## Ru₃RhCo₂Al₆ in Cm, -3.6% isotropic strain within the (001) plane
DFT (PBEsol) results
atomic volume: 12 Å^3/atom

## MgB2H8 in P42nm, -1% biaxial strain in the (100) plane
DFT (r2SCAN) results
atomic volume: 8 Å^3/atom

## La₃Si₂N₃O₄ in Immm, +1.5% isotropic strain within the (001) plane
DFT (PBE) results
atomic volume: 12 Å^3/atom

## Ag₂PbPAs in P4mm
DFT (PBEsol) results
atomic volume: 23 Å^3/atom

## rodolicoite (FePO₄), -0.5% isotropic strain within the (112̄0) plane
DFT (PBEsol) results
remark: not the ground state
atomic volume: 14 Å^3/atom
experiment: unstrained FePO4 (P3121): volume 13.73 Å³/atom (diffraction)

## SnTeSe in Cm
DFT (PBEsol) results
atomic volume: 29 Å^3/atom

## CsCl-type InRh
DFT (PBEsol) results
atomic volume: 16 Å^3/atom
experiment: volume 16.32 Å³/atom (diffraction)

## GeSi₂N₄ in Pm, +1.5% strain applied along the [010] axis
PET-OMAD-S (machine-learned potential) results
atomic volume: 11 Å^3/atom